Computed values

Q: What does PBEsol give for the (10-11) GeBi2Se2Te2 surface (R-3m, No. 166) (film thickness 7.1 Å)?
A: The nearest-neighbor distance averaged over all atoms is 2.759 Å, the separation of the film's two opposite outermost atomic planes is 7.780 Å and the shortest nearest-neighbor distance is 2.498 Å.

Q: What does LDA give for Hf6CoNi3Si6 (Cm, No. 8)?
A: The mean density of states in a window of roughly ±0.4 eV centred on EF is 0.551 states/eV per atom.

Task: estimate the PBE result for the point defect V_Ge^{0} in W3Ge2Si4 (I4/mmm, No. 139) (calculated in a cell of 36 atoms).
Answer: mean density of states in a window of roughly ±0.4 eV centred on EF 0.286 states/eV per atom

Q: What does PBE give for a freestanding sheet of WTe2?
A: The VBM depth below vacuum is 4.7 eV.

Task: estimate the LAK result for HfSnTeS3 (Pm, No. 6) (remark: doubtful: it includes the strain energy of another functional's geometry).
Answer: E_f -0.9 eV/atom

Task: estimate the PBEsol result for HfMoN2 (P-6m2, No. 187).
Answer: θD from elastic constants 506.5 K

Q: What does HSE06@PBE give for the (010) Ga2AlAs3 surface (Imm2, No. 44) (film thickness 12.2 Å)?
A: The theoretical direct band gap is 1.835 eV.

Task: estimate the rev-vdW-DF2 result for the (100) Sr2ZrSnO6 surface (P4/mbm, No. 127) (film thickness 11.6 Å) (remark: doubtful: it includes the strain energy of another functional's geometry).
Answer: specific surface energy 1.3 J/m^2

Task: estimate the PBEsol result for the (010) surface of MgZnO2 (Pmc21) (16.8 Å film).
Answer: E_vac − E_CBM 3.6 eV

Task: estimate the PBEsol result for the (111) L12 Fe3Pt surface (film thickness 6.4 Å).
Answer: mean density of states in a window of roughly ±0.2 eV centred on EF 1.315 states/eV per atom, spin polarization near EF -63.74 % and highest spin moment of any atom 2.801 μ_B

Task: estimate the PBE+D3(BJ) result for Hf2Se3S (Cm, No. 8).
Answer: E_f -1.4 eV/atom

Task: estimate the PBEsol result for the (110) surface of zinc-blende MgSe (F-43m) (12.6 Å film).
Answer: theoretical direct band gap 2.699 eV
As measured, bulk MgSe (zinc blende, F-43m) has a band gap of 4.05 eV (300 K).

Q: What does PW91 give for the (100) surface of RuPb2 (P42/mnm) (10.1 Å film)?
A: The electron work function is 3.9 eV.

Task: estimate the PBEsol result for the point defect V_Cs^{0} in Cs2PtI6 (Fm-3m, No. 225) (vs. pure elements, 36 atoms/cell) (remark: doubtful).
Answer: formation energy E_f 4.1 eV

Q: What does PBE give for 2H-MoTe2 (P6_3/mmc, No. 194)?
A: The theoretical max. energy gap near EF is 0.718 eV and the theoretical ε(lowest unoccupied) − ε(highest occupied) is 0.718 eV.
When MoTe2 (P63/mmc) is measured, the band gap is 0.94 eV (room-temperature photoluminescence).

Q: What does PET-OMAD-S (machine-learned potential) give for the point defect V_Pt^{0} (site 3 of 3) in TaPt3SSe7 (P3m1, No. 156) (vs. pure elements, 36 atoms/cell) (remark: doubtful: it includes the strain energy of another functional's geometry)?
A: The formation energy E_f is 3.3 eV.

Task: estimate the PBEsol result for Li2O (Fm-3m).
Answer: mean atomic volume 8 Å3/atom
Measurements on it find a volume of 8.26 Å³/atom (diffraction).

Q: What does PBEsol give for a (010) film of PtNiSi2 (about 12 Å thick (on the ordered crystal's own axes), with Ir for the outermost Pt)?
A: The electron work function is 4.9 eV.

Task: estimate the PBE result for the (11-20) CaZrBi2 surface (R-3m, No. 166) (film thickness 4.3 Å).
Answer: VBM depth below vacuum 4.3 eV

Task: estimate the rev-vdW-DF2 result for Cd3S2Te (P-3m1, No. 164).
Answer: mean density of states in a window of roughly ±0.2 eV centred on EF 0.192 states/eV per atom

Q: What does PET-OMat-S (machine-learned potential) give for the (001) Ba2TiO4 surface (I4/mmm, No. 139) (film thickness 20.2 Å)?
A: The specific surface energy is 0.3 J/m^2.

Task: estimate the r2SCAN result for the point defect S_Se (3-fold site) in Nb4VSe8 (P6_3/mmc, No. 194) (1 out of 16).
Answer: mean density of states in a window of roughly ±0.4 eV centred on EF 0.341 states/eV per atom, spin polarization near EF 13.01 %, cell spin magnetic moment 4.101 μ_B and highest spin moment of any atom 1.916 μ_B

Q: What does LDA give for the point defect As_In^{0} (site 1 of 6) in In3PAsSb (Pm, No. 6) (vs. pure elements, 24 atoms/cell) (remark: doubtful: it includes the strain energy of another functional's geometry)?
A: The formation energy E_f is 1.4 eV.

Q: What does HSE06@PBE give for Cd2In3GaO8 (R-3m, No. 166)?
A: The theoretical Eg is 2.3 eV.